First-principles data

Compound	Space group	experimental value	Theory	Remark	Result
RbUI4	#12	-	r2SCAN+rVV10	-	in-plane conduction-band effective mass 1.1 m₀; electron density-of-states effective mass 2.2 m₀; electron effective density of states (Nc) at room temperature 8.3e+19 cm^-3; separation between the lowest conduction band and the next one of the same spin 0.50 eV; mh* 11 m₀; in-plane hole effective mass 7.1 m₀
Y4Ta2Si3C3	#15	-	r2SCAN	-	4d-projected electron count per Y site in the occupied bands 2.0; 5d-projected electron count per Ta site in the occupied bands 3.8; 3p-projected electron count per Si site in the occupied bands 2.9; band center ε_3p − EF of occupied Si states -3.22 eV; 2p-projected electron count per C site in the occupied bands 3.3; band center ε_2p − EF of occupied C states -3.05 eV
Cs2RbMn2F7	#139	-	r2SCAN+U shifted to the HSE06 gap	-	ordinary refractive index at 589 nm 1.55; refractive index for 589 nm light polarised parallel to the c-axis 1.54
Ni5AlSe2	#139	-	r2SCAN+rVV10	-	bulk modulus B 59 GPa
GdReH9	#194	-	r2SCAN	-	electron band mass 2.60 m₀
Pd8Ge2Se	C2/m	-	r2SCAN	-	calculated band-gap energy 0.0 eV
cubic perovskite SrFeO3	Pm-3m	-	r2SCAN+U	-	main component Vzz of the EFG tensor at Sr 0.00 ×10²¹ V/m²; main component Vzz of the EFG tensor at Fe 0.00 ×10²¹ V/m²; main component Vzz of the EFG tensor at O 12.8 ×10²¹ V/m²; EFG asymmetry (O) 0.00; absolute value of eQV_zz/h at the oxygen nucleus 7.90 MHz; highest pure quadrupole resonance frequency of oxygen 2.37 MHz
Mg5InGa2	#44	-	r2SCAN	-	abs. cross section per particle volume (small sphere in water, 400–700 nm) 6.9 μm²/μm³; abs. cross section per particle volume (small sphere in water, 700–1350 nm) 1.9 μm²/μm³
Ti5ZnSb2	#140	-	r2SCAN	-	modulus of rigidity (G) 71.4 GPa; Young's modulus 180 GPa; Poisson coefficient 0.26; mass per unit volume 6.48 g/cm³; bulk modulus of elasticity 125 GPa; universal elastic anisotropy index 0.20
Na4SnO3	#9	-	r2SCAN shifted to the HSE06 gap	-	long-wavelength index of refraction 1.89; high-frequency dielectric constant ε∞ 3.59; refractive index at 589 nm 2.04; Δn (long-wavelength limit) 0.065; birefringence at a wavelength of 589 nm 0.097; Abbe's number 6.4
BaCu2Sb2Se6	#2	-	r2SCAN+rVV10 shifted to the HSE06 gap	-	calculated offset of the absorption onset above the band gap 0.12 eV; direct optical absorption onset E_onset at 10 μm⁻¹ 1.56 eV; optical absorption coefficient for vertical transitions at a wavelength of 589 nm 25 per μm; photovoltaic efficiency limit of a 0.5 μm film from direct optical transitions 25.7 %
YbAgAuSi2	I-4m2	-	r2SCAN	-	CIELAB lightness 72; a* coordinate in CIELAB color space 0.00; CIE b* 1; chroma in the CIE L*a*b* colour space 1
LaAg3Zn2	#63	-	r2SCAN	-	imaginary part of the interband dielectric function at 0.5 eV 87; imaginary part of the interband dielectric function at 0.75 eV 57; imaginary part of the interband dielectric function at 1 eV 51; imaginary part of the interband dielectric function at 1.25 eV 30; imaginary part of the interband dielectric function at 1.5 eV 24; imaginary part of the interband dielectric function at 2 eV 18
Zr2RuPtBi2	#122	-	r2SCAN shifted to the HSE06 gap	-	ordinary refractive index at 589 nm 5.56; refractive index for 589 nm light polarised parallel to the c-axis 5.79
La3WN5	I4/mcm	-	r2SCAN	-	2p-projected electron count per N site in the occupied bands 4.0; barycentre of the filled part of the N 2p band referenced to the valence band edge Ev -2.78 eV
GdBN2	#167	-	r2SCAN shifted to the HSE06 gap	-	ordinary refractive index at 589 nm 2.52; refractive index for 589 nm light polarised parallel to the c-axis 2.42
Cs2Cu3TiF12	#14	-	r2SCAN+U	-	average Bader volume of Cs 37.1 Å^3; average Bader volume of Cu 9.2 Å^3; average Bader volume of Ti 6.4 Å^3; average Bader volume of F 14.6 Å^3
LaMg5Ru2	#138	-	r2SCAN	-	main component Vzz of the EFG tensor at La 36.0 ×10²¹ V/m²; EFG asymmetry (La) 0.31; absolute value of eQV_zz/h at the lanthanum nucleus 179 MHz; highest pure quadrupole resonance frequency of lanthanum 38.0 MHz; main component Vzz of the EFG tensor at Ru 11.4 ×10²¹ V/m²; EFG asymmetry (Ru) 0.72
BaMg4Al	#51	-	r2SCAN	-	abs. cross section per particle volume (small sphere in water, 400–700 nm) 12 μm²/μm³; abs. cross section per particle volume (small sphere in water, 700–1350 nm) 3.4 μm²/μm³
Ti3Co2Zn3	#189	-	r2SCAN	-	bulk modulus B 135 GPa
Sc2PuCl6	#12	-	r2SCAN+rVV10	-	mean net atomic charge of Sc from Bader analysis 1.67 e; mean net atomic charge of Pu from Bader analysis 1.25 e; mean net atomic charge of Cl from Bader analysis -0.76 e
KB21H18	#5	-	r2SCAN	-	elastic tensor component C11 16.7 GPa; elastic tensor component C12 4.2 GPa; elastic tensor component C13 6.8 GPa; elastic tensor component C22 17.9 GPa; elastic tensor component C23 4.7 GPa; elastic tensor component C33 24.5 GPa
Cu2FeSbO6	#1	-	r2SCAN+U	-	nearest-neighbour bond length d(Cu–O) 1.93 Å; nearest-neighbour bond length d(Fe–O) 1.94 Å; nearest-neighbour bond length d(Sb–O) 1.95 Å
Tl2AlF5	Cmcm	-	r2SCAN shifted to the HSE06 gap	-	direct optical absorption onset E_onset at 1 μm⁻¹ 5.09 eV; calculated offset of the absorption onset above the band gap 0.18 eV; direct optical absorption onset E_onset at 10 μm⁻¹ 5.48 eV; optical absorption coefficient for vertical transitions at a wavelength of 589 nm 0.00 per μm; photovoltaic efficiency limit of a 0.5 μm film from direct optical transitions 0.0 %
TmIrGe	Pnma	-	r2SCAN	4f levels left out	calculated band gap including spin-orbit coupling 0.00 eV
Sc3InB4	Pmmm	-	r2SCAN	-	wavelength of the dip in reflectivity 420 nm; reflectance at the dip 40 %
Zn2TiO4	#95	Zn2TiO4 (alloy, Fd-3m): bulk modulus 162 GPa (synchrotron XRD in a diamond-anvil cell); Zn2TiO4 (spinel, Fd-3m): density 5.295 g/cm³ (X-ray density)	r2SCAN	-	modulus of rigidity (G) 65.6 GPa; Young's modulus 175 GPa; Poisson coefficient 0.34; mass per unit volume 5.34 g/cm³; bulk modulus of elasticity 179 GPa; universal elastic anisotropy index 0.67
Ni2CuGa2	#127	-	r2SCAN	-	CIELAB lightness 79; a* coordinate in CIELAB color space -4; CIE b* 0.00; chroma in the CIE L*a*b* colour space 4
Mg3Rh3Ge	#166	-	r2SCAN	-	CIELAB lightness 81; a* coordinate in CIELAB color space -3; CIE b* 2; chroma in the CIE L*a*b* colour space 4
Mg5FeO6	#12	-	r2SCAN+U	-	largest local spin moment inside an integration sphere 3.46 μ_B
Rb6Zn2O5	#12	-	r2SCAN	-	electron density-of-states effective mass 0.41 m₀; electron effective density of states (Nc) at room temperature 6.5e+18 cm^-3; energy offset of the second conduction band from the first 1.70 eV; mh* 7.3 m₀; hole DOS effective mass 8.8 m₀; NV (300 K) 6.5e+20 cm^-3
Rb3NpS4	#13	-	r2SCAN+rVV10	-	electron band mass 4.40 m₀